[GFN1-xTB (tight binding)] TiS (titanium monosulfide) in I4_1md, tetragonal: V/N = 15.8 Å^3/atom; vs expt.: TiS (R-3m): volume = 14.86 Å³/atom (diffraction)
[rVV10] C12H8AgN5O3 in C2: formation energy from the elements = -0.05 eV per atom